Q: What does PBEsol give for Ga3Ta2 (No. 83)?
A: The a-axis lattice constant is 6.306 Å, the lattice parameter c is 3.987 Å, the density is 11.96 g/cm3 and the mean distance to the closest neighbouring atom is 2.632 Å.

Task: estimate the Stillinger-Weber (force field) result for Zn5Se2Te3 (R3m) (-3.6% biaxial strain in the (0001) plane).
Answer: mean atomic volume 25.1 Å³ per atom

Q: What does SevenNet-0 (machine-learned potential) give for AuBS2 (No. 156)?
A: The elastic stiffness c11 is 47.56 GPa, the elastic stiffness c12 is 126.7 GPa, the elastic stiffness c13 is 101.9 GPa, the elastic stiffness c33 is 232.9 GPa and the elastic stiffness c44 is 1.41 GPa.

Q: What does PET-MAD-S 1.6 (machine-learned potential) give for GaInO3 (No. 161) (+1.6% biaxial strain in the (11-20) plane)?
A: The energy difference ΔE with respect to the unstrained lattice is 5.167 meV/atom and the average in-plane stress (σ_xx + σ_yy)/2 (tensile > 0) is 4.524 GPa.

Task: estimate the r2SCAN+D3(BJ) result for CaCO3 (No. 62) (+1.6% biaxial strain in the (001) plane).
Answer: calculated minimum vertical band gap 5.510 eV

Q: What does r2SCAN give for AlYLa2O6 (No. 12)?
A: The heat of formation is -3.68 eV atom⁻¹.

Q: What does r2SCAN give for ReO3-type MoO3 (No. 221) (on the lattice of ReO3) (remark: without LO-TO splitting)?
A: The highest Γ-point phonon frequency is 549 cm-1.
In the lab, unstrained MoO3 (Pnma) shows a highest zone-centre phonon of 1000 cm⁻¹ (298 K, b_u Mo-O1 stretch, infrared spectroscopy).

Q: What does PBE give for B2 YZn (Pm-3m) (at 4 GPa)?
A: The electronic DOS in a window of about ±0.2 eV centered on the Fermi energy is 1.136 states/eV per atom, the average band velocity magnitude at E_F is 2.912 10⁵ m/s, the free-carrier plasma energy averaged over all directions is 4.162 eV and the mean ρ_0 × λ over crystal directions is 9.995 10⁻¹⁶ Ω m².

Task: estimate the LDA result for ScCuAsCl (No. 160) (on the lattice of CuAlAsCl) (remark: doubtful).
Answer: average band velocity magnitude at E_F 2.920 10⁵ m/s

Task: estimate the rev-vdW-DF2 result for NbTi2ZrN4 (No. 10).
Answer: electronic DOS in a window of about ±0.2 eV centered on the Fermi energy 0.427 states/eV per atom

Q: What does PET-OMat-S (machine-learned potential) give for MoTiN2 (No. 187) (-3% biaxial strain in the (10-10) plane)?
A: The energy difference ΔE with respect to the unstrained lattice is 39.48 meV/atom and the average in-plane stress (σ_xx + σ_yy)/2 (tensile > 0) is -22.65 GPa.

Task: estimate the r2SCAN result for ilmenite-type MnGeO3 (at 15 GPa).
Answer: magnetization M 0.00 Bohr magnetons per atom

Task: estimate the r2SCAN result for Pd2As (No. 36) (-1.5% biaxial strain in the (001) plane).
Answer: distance from As to its farthest first-shell neighbor 2.827 Å and strain perpendicular to the (001) plane 1.561 %

Q: What does PBEsol0 give for Sr2GeMnO6 (No. 164) (at 4.5 GPa) (remark: not the ground state)?
A: The magnetization M is 0.30 Bohr magnetons per atom.

Q: What does PBEsol give for NiAs-type NiTe (No. 194) (-1.5% biaxial strain in the (0001) plane)?
A: The mean atomic volume is 17.4 Å³ per atom.
In experiments on unstrained NiTe (P63/mmc), the volume is 18.15 Å³/atom (diffraction).

Task: estimate the PBE result for Ti3HfSi4 (No. 31) (Pmn21 order with 40% unlike pairs).
Answer: mean atomic volume 15.5 Å³ per atom